Simulation summary

According to vdW-DF-cx, NiPS3 (C2/m, monoclinic) (ε_[100] = +1%, uniaxial) (remark: not the ground state; doubtful) has an E(ε) − E(0) of 0.534 meV per atom and a uniaxial tensile stress (negative in compression) of 1.208 GPa.

According to r2SCAN+D4, AgBr3Cu2 (I-4m2, tetragonal) has an electron effective mass m* of 0.18 m_e.

At the LDA level, Al2O6SrZr (I-42m, tetragonal) (under an applied pressure of 5 GPa) shows a hole eff. mass (directional harmonic avg.) of 0.968 m_e.

According to PBEsol, Cr2MnSb3 (P-3m1, trigonal) (ε_biax = -0.5% in the (0001) plane) has a D(E) averaged from about 0.4 eV below to about 0.4 eV above E_F of 0.640 states/eV per atom, a spin polarization P close to the Fermi level of 5.35 %, a max. atomic spin moment m_s of 2.746 μ_B, an E(ε) − E(0) of 0.539 meV per atom and a ⟨σ_∥⟩ (tension positive) of -0.851 GPa.

According to HSE06@PBE, ordered Mg0.25Zn0.75O (P3m1, trigonal) (ε_biax = +1% in the (11-20) plane) has a calculated smallest direct gap of 2.918 eV. Measurements on Mg0.25Zn0.75O (alloy, P63mc) find a band gap of 3.83 eV (film, optical absorption).

At the PBE level, SeTa3Te5 (Cm, monoclinic) (lattice parameters set to Ir3Te5Se values) shows an avg. NN distance r_NN of 2.669 Å and a mean bond length between the Ta site and its 6 nearest neighbours of 2.731 Å.

According to PBEsol, a sheet of InGa5Te6 has an electron effective mass m* of 0.36 m_e.

At the PBEsol level, B2H8Mg (P4_2nm, tetragonal) (ε_biax = -1% in the (100) plane) (remark: doubtful) shows a hole eff. mass (directional harmonic avg.) of 2.246 m_e.

According to PBEsol, RuTi (R-3m, rhombohedral) has a calculated bandgap energy of 0.00 eV. In experiments on RuTi (B2, Pm-3m), the band gap is 0 eV (a metal, no gap).

At the PBE+D3(BJ) level, In3SSe2 (Cm, monoclinic) (ε_biax = -1% in the (100) plane) shows a hole eff. mass (directional harmonic avg.) of 0.151 m_e, an E(ε) − E(0) of 1.133 meV per atom and a ⟨σ_∥⟩ (tension positive) of -0.632 GPa.

According to HSE06, Cu4In3O8Sc (P2/m, monoclinic) has a calculated bandgap energy of 2.00 eV.

According to PBEsol, NbSi6TiW (P2, monoclinic) has a cell volume per atom of 13.8 Å³ per atom.

At the PBEsol level, GaInO3 (R3, rhombohedral) shows a calculated smallest direct gap of 1.747 eV. As measured, GaInO3 (β-Ga2O3 type, C2/m) has a band gap of 3.3 eV (approximate).

At the PBE+D3(BJ) level, AlPN2 (P-6m2) shows a mass per unit volume of 2.928 g/cc, an avg. NN distance r_NN of 1.814 Å, a lattice parameter a of 3.141 Å, a lattice constant c of 5.706 Å and a mean bond length between the P site and its 3 nearest neighbours of 1.814 Å.

At the MACE-MPA-0 (machine-learned potential) level, In2O4Zn (I4/mmm, tetragonal) shows a formation energy from the elements of -1.16 eV/atom.

According to PBEsol, GePb5 (P3m1, trigonal) has a mass per unit volume of 8.166 g/cc, an avg. NN distance r_NN of 2.854 Å, a lattice parameter a of 4.725 Å, a lattice constant c of 11.66 Å and a mean bond length between the Pb site and its 4 nearest neighbours of 2.925 Å.